Simulation summary

compound; space group; system; method; remark; result; measured
ZrGa2BaO6; P4/mmm, #123; cell parameters taken from BaAl2ZrO6; PBEsol; -; theoretical VBM–CBM gap 1.6 eV; -
CoRu2Ta; P4/mmm, #123; -; MACE-MPA-0 (machine-learned potential); -; "isotropic shear modulus μ (Hill approximation) 113.4 GPa; E_VRH 298.6 GPa; second-order elastic constant C11 365.2 GPa; second-order elastic constant C12 194.0 GPa; second-order elastic constant C13 234.4 GPa; second-order elastic constant C33 392.9 GPa"; -
Li2O; Fm-3m, #225; -; LDA; -; volume per atom 8 Å³/atom; volume 8.22 Å³/atom (diffraction)
In7P4As3; Cm, #8; under biaxial strain of +2.4% in the (001) plane; PET-MAD-S 1.6 (machine-learned potential); -; "strain energy per atom 10.80 meV/atom; average in-plane normal stress (+ tensile, − compressive) 2.676 GPa"; -
NbBiK2O6; Fm-3m, #225; -; MACE-MPA-0 (machine-learned potential); -; volume per atom 14 Å³/atom; -
Al2CuRh; Fm-3m, #225; +2.25% shear, axes [001] and [110]; PBE; doubtful; τ_shear 2.033 GPa; -
ordered Sc0.8In0.2N; Immm, #71; under biaxial strain of +0.8% in the (010) plane; LDA; -; "strain energy per atom 1.990 meV/atom; average in-plane normal stress (+ tensile, − compressive) 3.444 GPa"; -
NbCrS2O10; P4, #75; -; PBEsol; doubtful; "density of electronic states g(E) within roughly 0.4 eV on either side of the Fermi level 0.269 states/eV per atom; spin polarization near EF 48.05 %"; -
Ti4TaC5; R-3m, #166; +1.5% strain applied along the [0001] axis; GFN1-xTB (tight binding); -; "strain energy per atom 2.233 meV/atom; uniaxial stress σ (positive in tension) 5.337 GPa"; -
Cu3Au-type MnNi3; -; under biaxial strain of +1% in the (111) plane; MEAM (force field); -; "strain energy per atom 2.205 meV/atom; average in-plane normal stress (+ tensile, − compressive) 3.053 GPa"; -
cuprite (Cu2O); -; -; HSEsol; -; theoretical VBM–CBM gap 1.9 eV; band gap 2.17 eV (cuprite)
InAg2N2I; I-4m2, #119; +1.5% equibiaxial strain in (001), other strain components zero; PBEsol; -; "mean distance to the closest neighbouring atom 2.367 Å; shortest I–X distance (X in the first shell) 3.055 Å; longest I–neighbour distance in the first coordination sphere 3.055 Å"; -
Ta2Si4C3Ge3; P3m1; -; rev-vdW-DF2; -; "density ρ 6.613 g/cm^3; mean distance to the closest neighbouring atom 2.101 Å; lattice parameter a 3.225 Å; unit-cell edge length c 20.30 Å; first-shell ⟨d⟩ at the Ta site 2.197 Å"; -
Heusler AlFe2Mn; -; -; PBE; -; "density ρ 6.996 g/cm^3; mean distance to the closest neighbouring atom 2.462 Å; lattice parameter a 5.686 Å; ⟨dNN⟩ (Mn site, 8-fold coordination) 2.462 Å"; a = 5.836 Å (experiment)
Hf2CaPbO6; P4/mmm, #123; pressure: 3 GPa; PBEsol; -; "lattice parameter a 5.746 Å; unit-cell edge length c 4.062 Å; density ρ 8.671 g/cm^3; mean distance to the closest neighbouring atom 2.197 Å; shortest Ca–X distance (X in the first shell) 2.841 Å; longest Ca–neighbour distance in the first coordination sphere 2.873 Å"; -
LuMg2B6; Cmmm, #65; -; PBE; -; volume per atom 10 Å³/atom; -
SiC; P-6m2, #187; -; PBEsol; -; "density of electronic states g(E) within roughly 0.2 eV on either side of the Fermi level 0.285 states/eV per atom; average Fermi velocity 10.87 10⁵ m/s; total-energy difference E − E_Cm 963.7 meV/atom"; -
Mo6NaSe8; R-3, #148; under biaxial strain of -2.4% in the (0001) plane; PET-MAD-S 1.6 (machine-learned potential); -; "strain energy per atom 4.749 meV/atom; average in-plane normal stress (+ tensile, − compressive) -1.516 GPa"; -
AlIn2As3; I-4m2, #119; -; PBEsol; -; "isotropic shear modulus μ (Hill approximation) 30.21 GPa; E_VRH 77.76 GPa; second-order elastic constant C11 108.3 GPa; second-order elastic constant C12 27.75 GPa; second-order elastic constant C13 47.45 GPa"; -
CdI2-type HfS2; -; -; LDA; -; volume per atom 21 Å³/atom; -
Al2Ga3InN6; Cm, #8; +2% strain along [010], no Poisson relaxation; HSE06@PBE; -; theoretical VBM–CBM gap 3.0 eV; -
Ge2Sb2S5; Cm, #8; under biaxial strain of +2% in the (001) plane; r²SCAN; -; "strain energy per atom 3.094 meV/atom; average in-plane normal stress (+ tensile, − compressive) 0.876 GPa"; -
klockmannite CuSe; P63/mmc, #194; -; revTPSS; -; volume per atom 20 Å³/atom; volume 19.31 Å³/atom (diffraction)
PtCu3Al6; Pm; +2% uniaxial strain along [001]; PBEsol; -; "lattice parameter a 5.003 Å; cell parameter along the b axis 4.115 Å; unit-cell edge length c 7.310 Å; density ρ 6.041 g/cm^3; mean distance to the closest neighbouring atom 2.467 Å; shortest Pt–X distance (X in the first shell) 2.473 Å"; -
Al2GaYN4; P-42m, #111; -; PET-OMAD-S+D3(BJ) (machine-learned potential); -; lowest optical-branch frequency at the BZ center (negative for an imaginary mode) 143.5 1/cm; -
HgPbSSe; P3m1, #156; -; HSE06; -; theoretical Eg^dir 1.319 eV; -
Sn2Pb2Au; Aea2, #41; -; LDA; -; density of electronic states g(E) within roughly 0.2 eV on either side of the Fermi level 0.497 states/eV per atom; -
ordered In0.4Ga0.2Al0.4Sb; Imm2, #44; +4.5% shear, axes [010] and [100]; PET-MAD-S 1.6+D3(BJ) (machine-learned potential); -; "strain energy per atom 2.959 meV/atom; τ_shear 0.696 GPa"; -
InGaAlN3; Cm; -0.5% biaxial strain in the (001) plane; PBEsol; -; "strain energy per atom 0.632 meV/atom; average in-plane normal stress (+ tensile, − compressive) -1.531 GPa"; -
AuO2; Cmcm, #63; under biaxial strain of +3% in the (001) plane; rev-vdW-DF2; -; density of electronic states g(E) within roughly 0.2 eV on either side of the Fermi level 0.766 states/eV per atom; -
Heusler Co2ZnGe; -; -; SevenNet-0 (machine-learned potential); -; lowest optical-branch frequency at the BZ center (negative for an imaginary mode) 154.7 1/cm; -
MoHfN2; P-6m2, #187; under biaxial strain of +0.5% in the (11-20) plane; optB88-vdW; -; theoretical VBM–CBM gap 0.0 eV; -